{"compound": "palladium ditelluride (PdTe₂)", "space_group": "Pa3̄", "method": "r²SCAN", "volume [Å3/atom]": 25, "observed": "PdTe2 (P-3m1): volume = 23.90 Å³/atom (113 K, diffraction)"}
{"compound": "GaBN₂", "space_group": "R3m", "method": "PET-OMat-S (machine-learned potential)", "volume [Å3/atom]": 9}
{"compound": "Pd₃Ag", "space_group": "I4/mmm", "method": "EAM (force field)", "volume [Å3/atom]": 15}
{"compound": "CdZn₃S₂Te₂", "space_group": "P4̄m2", "system": "+1.6% biaxial strain parallel to (001)", "method": "Stillinger-Weber (force field)", "volume [Å3/atom]": 25}
{"compound": "SrAl₂SnO₆", "space_group": "R32", "method": "GGA-PBEsol", "volume [Å3/atom]": 10}
{"compound": "Ti2CSn MAX phase", "space_group": "P63/mmc", "system": "-0.8% biaxial strain in the (0001) plane", "method": "PET-MAD-S 1.6 (machine-learned potential)", "volume [Å3/atom]": 15}
{"compound": "Hf3C2", "space_group": "R3m", "method": "GGA-PBE", "volume [Å3/atom]": 15}
{"compound": "lanthanum yttrium oxide (LaYO₃)", "space_group": "P3̄m1", "system": "+2.4% biaxial strain parallel to (0001)", "method": "RPBE+SOC", "volume [Å3/atom]": 16}
{"compound": "ScZnTlC2", "space_group": "P-4m2", "method": "GGA-PBEsol", "volume [Å3/atom]": 16}
{"compound": "GaIn₂BAs₄", "space_group": "Cm", "system": "at a pressure of 4 GPa", "method": "SevenNet-l3i5 (machine-learned potential)", "volume [Å3/atom]": 22}
{"compound": "CsCl-type AuCd", "method": "r²SCAN", "volume [Å3/atom]": 19, "observed": "volume = 18.30 Å³/atom (diffraction)"}
{"compound": "NiAs-type IrSn", "method": "GGA-PBEsol", "volume [Å3/atom]": 19, "observed": "volume = 19.05 Å³/atom (diffraction)"}
{"compound": "MgAg₂", "space_group": "Cmcm", "method": "GGA-PBE", "volume [Å3/atom]": 18}
{"compound": "ScSbO₄", "space_group": "I4̄", "method": "r²SCAN", "volume [Å3/atom]": 27}
{"compound": "HfTi₂V₂N₅", "space_group": "R3̄m", "system": "under uniaxial strain of +1.6% in the [0001] direction", "method": "PET-OMat-S (machine-learned potential)", "volume [Å3/atom]": 10}
{"compound": "InGaN2", "space_group": "P4/mmm", "system": "at 20 GPa", "method": "GFN1-xTB (tight binding)", "volume [Å3/atom]": 11}